First-principles data

SrCsCl₃ in Cmcm, (100)-plane biaxial strain: +0.75% by HSE06@PBE => theoretical E_g^dir 6.768 eV
GeSnS2 in P4mm by rev-vdW-DF2 => theoretical E_g^dir 0.545 eV
Ga2SeS in P-6m2 by HSE06@PBE => theoretical E_g^dir 1.878 eV
ZrNF in F4̄3m by HSE06 hybrid DFT => theoretical E_g^dir 5.257 eV
GaScO₃ in P6₃/mmc, uniaxial strain ∥ [0001]: +2% by B3LYP => theoretical E_g^dir 4.987 eV
CdCl₂ in R3̄m, +4.5% shear, axes [11̄00] and [0001] by PBEsol+D3(BJ) => theoretical E_g^dir 3.652 eV [experiment: unstrained CdCl2 (R-3m): band gap 6.4 eV (single crystal, near-normal-incidence reflectance)]
PtSnS₂Se₂, isolated sheet, in-plane uniaxial ε = +0.5%, ⊥ shortest lattice translation by rev-vdW-DF2 => theoretical E_g^dir 1.372 eV
SnTiBa₂O₆ in Pmm2 by PBEsol0 => theoretical E_g^dir 4.362 eV
ordered GaTe₀.₁₂₅Se₀.₈₇₅ in P3m1, (0001)-plane biaxial strain: -0.8% by PBE+D3(BJ) => theoretical E_g^dir 0.571 eV
ordered Ga₀.₈Al₀.₂As in Imm2, -2.25% [100] uniaxial strain, lateral dimensions fixed by HSE06@PBE => theoretical E_g^dir 1.530 eV [experiment: Ga0.8Al0.2As (alloy, F-43m): band gap 1.76 eV (film, low temperature, -400 mV bias, photocurrent onset)]
CdCaBr₄ in P2/m, uniaxial strain ∥ [001]: -3% by HSE06@PBE => theoretical E_g^dir 4.166 eV
GaBSb₂ in P4̄m2, under 4 GPa pressure by PBE0 (remark: doubtful: the step to a band edge, which was taken from another method's bands, may not hold here) => theoretical E_g^dir 1.221 eV
Ga5P2As3 in I-4m2, +1% uniaxial strain along [100] by vdW-DF-C09 => theoretical E_g^dir 0.544 eV [experiment: unstrained GaAs0.6P0.4 (alloy, F-43m): band gap 1.91 eV (300 K)]
CdIn4As4S in R3m, on the lattice of CdGa4As4S by DFT-LDA => theoretical E_g^dir 0.336 eV
Li2BiSbO6 in P4/m by HSEsol => theoretical E_g^dir 1.898 eV
AlB3N4 in Imm2 by PBE0@PBE => theoretical E_g^dir 4.970 eV
ordered Si₀.₅Sn₀.₅ in Imm2, (001)-plane biaxial strain: -1.2% by HSE06 hybrid DFT => theoretical E_g^dir 0.260 eV
BiTeCl in P6₃mc, uniaxial strain ∥ [0001]: -0.75% by HSEsol => theoretical E_g^dir 1.691 eV [experiment: BiTeCl (P63mc): band gap 0.77 eV (an absorption edge that doping may raise slightly, at 5 K, by infrared transmission, on thin flakes)]
Cs₂FBr in R3̄m by HSE06@PBE => theoretical E_g^dir 5.456 eV
GeSi5N8 in I-4 by vdW-DF-C09 => theoretical E_g^dir 3.765 eV
B4N3As in P-6m2, on the lattice of B4N3P by RPBE+D3 => theoretical E_g^dir 0.541 eV
ordered Hf₀.₇₅Zr₀.₂₅O₂ in P4̄m2, (100)-plane biaxial strain: -1% by HSE06@PBE => theoretical E_g^dir 6.292 eV
ordered In₀.₂₅Ga₀.₇₅P₀.₇₅As₀.₂₅ in P3m1 by r2SCAN meta-GGA => theoretical E_g^dir 1.086 eV
Cd4HgTe5 in Imm2, +1% uniaxial strain along [100] by HSE06@PBE => theoretical E_g^dir 0.967 eV [experiment: unstrained Cd4HgTe5 (alloy, F-43m): band gap 1.05 eV (300 K, optical transmission)]
Al₂Ga₄P₃As₃ in P3m1, +1% [112̄0] uniaxial strain, lateral dimensions fixed by HSE06@PBE => theoretical E_g^dir 1.501 eV
ordered In₀.₅Ga₀.₅P in P4̄m2 by HSE06@PBE => theoretical E_g^dir 1.538 eV [experiment: In0.5Ga0.5P (alloy, F-43m): band gap 1.98 eV]
WSeTe in P6₃mc, uniaxial strain ∥ [112̄0]: -1% by HSE06@PBE => theoretical E_g^dir 1.929 eV
Sc5Al2N7 in C2/m by DFT (PBEsol) => theoretical E_g^dir 1.202 eV
barium monoferrite (Fe₂BaS₄), uniaxial strain ∥ [100]: +2% by PBE+U => theoretical E_g^dir 1.812 eV
2H-InAs, (0001)-plane biaxial strain: -0.5% by HSE06 hybrid DFT => theoretical E_g^dir 0.532 eV [experiment: InAs (wurtzite, P63mc): band gap 0.44 eV (nanostructure, 300 K, polarized photocurrent spectroscopy)]
InSe, sheet by PBE0@PBE => theoretical E_g^dir 2.769 eV
Ca₃SiO in Imma by r2SCAN meta-GGA => theoretical E_g^dir 0.296 eV [experiment: band gap 0.87 eV (powder, diffuse reflectance)]